First-principles data

HSE06 gives copper on the zinc site (site 6 of 8) in Zn₈S₃Te₅ (No. 6) (1 in 16) a theoretical widest gap near the Fermi level of 1.092 eV and a theoretical gap between filled and empty levels of 0.000 eV.
HSE06 predicts that a neutral aluminum vacancy defect in CrAlF₆ (No. 148) (32-atom cell) (remark: doubtful) has a theoretical widest gap near the Fermi level of 2.940 eV.
HSE06 predicts that a neutral carbon vacancy defect in Y₂CSe (No. 194) (32-atom cell) (remark: doubtful: the k-mesh, or the interpolation on it, may be too coarse) has a theoretical widest gap near the Fermi level of 0.450 eV.
rMS-RPBEl gives gamma-lithium thiophosphate a theoretical widest gap near the Fermi level of 3.384 eV and a theoretical gap between filled and empty levels of 3.384 eV.
HSE06 gives lead on the vanadium site in K₂H₂VOF₅ (No. 15) (1 in 4) (remark: doubtful) a theoretical widest gap near the Fermi level of 1.621 eV.
vdW-DF-cx gives Ga₃Al₅PAs₇ (No. 6) a theoretical widest gap near the Fermi level of 1.388 eV and a theoretical gap between filled and empty levels of 1.388 eV.
HSE06+D3(BJ) gives P substituting for Se (site 5 of 5) in Hf2TiSSe5 (Cm) (1 in 15) a theoretical widest gap near the Fermi level of 0.720 eV and a theoretical gap between filled and empty levels of 0.000 eV.
HSE06 gives gallium on the zinc site in RbZnInAs₂ (No. 12) (1 in 6) a theoretical widest gap near the Fermi level of 0.760 eV and a theoretical gap between filled and empty levels of 0.000 eV.
DSH gives ScSi₂TaO₈ (No. 82) a theoretical widest gap near the Fermi level of 6.406 eV and a theoretical gap between filled and empty levels of 6.406 eV.
PBEsol predicts that zirconium on the niobium site in sulvanite Cu₃NbTe₄ (No. 215) (1 in 4) has a theoretical widest gap near the Fermi level of 0.867 eV and a theoretical gap between filled and empty levels of 0.000 eV.
HSE12 predicts that a neutral O interstitial in CuPbAsO4 (P-1) (28-atom cell) (remark: doubtful: a hybrid seldom loses a moment, so this one has probably kept a false state from its start) has a theoretical widest gap near the Fermi level of 2.849 eV, a theoretical gap between filled and empty levels of 2.849 eV, a net spin moment of the cell of 0.000 μB and a largest spin moment on one atom of 0.720 μB.
CAM-B3LYP predicts that phosphorus on the selenium site (site 4 of 4) in SnGe₃Se₈ (No. 5) (1 in 24) (remark: doubtful) has a theoretical widest gap near the Fermi level of 4.197 eV.
evGW@r2SCAN gives strontium on the magnesium site in wolframite-type magnesium tungstate (25% Sr) (remark: doubtful: differences from other cells or methods may come from unequal k-meshes, smearings or other settings) a theoretical widest gap near the Fermi level of 6.128 eV and a theoretical gap between filled and empty levels of 6.128 eV. Measurements on undoped MgWO4 (P2/c) find a band gap of 4.95 eV (77 K, excitation threshold of thermally stimulated luminescence).
r2SCAN gives Ta substituting for Cr in KLiCrO4 (I-4) (1 in 4) (remark: doubtful: the cell's symmetry or starting geometry may have kept it from a lower structure) a theoretical widest gap near the Fermi level of 3.139 eV and a theoretical gap between filled and empty levels of 0.000 eV.
PBEsol+D3(BJ) gives cadmium on the silicon site in cubic perovskite strontium metasilicate (1 in 8) a theoretical widest gap near the Fermi level of 2.046 eV and a theoretical gap between filled and empty levels of 0.078 eV.
B3LYP gives Sr₃B₂O₆ (No. 167) a theoretical widest gap near the Fermi level of 6.587 eV and a theoretical gap between filled and empty levels of 6.587 eV.